Compound; Space group; Method; Volume [Å³ per atom]; measured
Ba2 Li4 O6 Pb1; P2_1/m, no. 11; r²SCAN; 14; -
hexagonal barium dihydride; -; r2SCAN+rVV10; 17; BaH2 (Pnma): volume = 18.54 Å³/atom (diffraction)
NaI·H2O; Pmma, no. 51; r2SCAN+rVV10; 18; -
Cl6 Li3 Mo1; P31m, no. 157; r2SCAN+U+rVV10; 22; -